When bütschliite K2CaC2O6 (-1.5% biaxial strain in the (0001) plane) is calculated with r2SCAN, the V/N is 14 Å^3/atom. Measurements on unstrained K2CaC2O6 (R-3m) find a volume of 13.83 Å³/atom (diffraction). When InB5As6 in Cm is calculated with GFN1-xTB (tight binding), the V/N is 15 Å^3/atom.